Computed values

With EAM (force field), we obtain for TiCu2 [P6/mmm] (remark: without LO-TO splitting) a highest phonon wavenumber at q = 0 (without LO–TO splitting) of 238 1/cm.
Calculations on RuPtGaAl [F-43m, #216] with DFT-HSE06 (remark: without LO-TO splitting) yield a highest phonon wavenumber at q = 0 (without LO–TO splitting) of 296 1/cm.
With rev-vdW-DF2, we obtain for 1T-HfS2 (remark: without LO-TO splitting) a highest phonon wavenumber at q = 0 (without LO–TO splitting) of 325 1/cm. When HfS2 (P-3m1) is measured, the highest zone-centre phonon is 337.4 cm⁻¹ (1T, single crystal, 300 K, Raman scattering).
Calculations on Sc4TiVNi6 [C2/m] with PET-OMat-S (machine-learned potential) (remark: without LO-TO splitting) yield a highest phonon wavenumber at q = 0 (without LO–TO splitting) of 273 1/cm.
Calculations on GdRu2 [Fd-3m, #227] (keeping the GdFe2 lattice) with MACE-MPA-0 (machine-learned potential) (remark: without LO-TO splitting) yield a highest phonon wavenumber at q = 0 (without LO–TO splitting) of 333 1/cm.
Calculations on YNiAs [P6_3/mmc, #194] with DFT-HSE06 (remark: without LO-TO splitting) yield a highest phonon wavenumber at q = 0 (without LO–TO splitting) of 260 1/cm.
Calculations on In2GaAsSb2 [P-4m2, #115] (under 6 GPa) with DFT-PBEsol (remark: without LO-TO splitting) yield a highest phonon wavenumber at q = 0 (without LO–TO splitting) of 239 1/cm.
With DFT-r2SCAN, we obtain for TiSi [Cmcm] (remark: without LO-TO splitting) a highest phonon wavenumber at q = 0 (without LO–TO splitting) of 461 1/cm.